When baddeleyite-type TiO2 in P21/c is calculated with DFT (PBEsol), the bulk modulus is 197 GPa. Experimentally, it has a bulk modulus of 304 GPa (powder, X-ray diffraction at 15-42 GPa).

We ran mBEEF on TaPt in Pm-3m and found that its density of states within about 0.2 eV of the Fermi level is 1.271 states/eV per atom and its mean Fermi velocity is 4.833 10⁵ m/s.

We ran DFT (r2SCAN) on cubic Ca2Ta2O7 (calcium pyrotantalate) in #227 (-0.8% [111] uniaxial strain) and found that its volume is 13 Å³ per atom. Measurements on unstrained Ca2Ta2O7 (Fd-3m) find a volume of 12.67 Å³/atom (diffraction).

We ran PET-MAD-S 1.6 (machine-learned potential) on rhombohedral Ga3In5Sb4As4 in #160 and found that its volume is 29 Å³ per atom.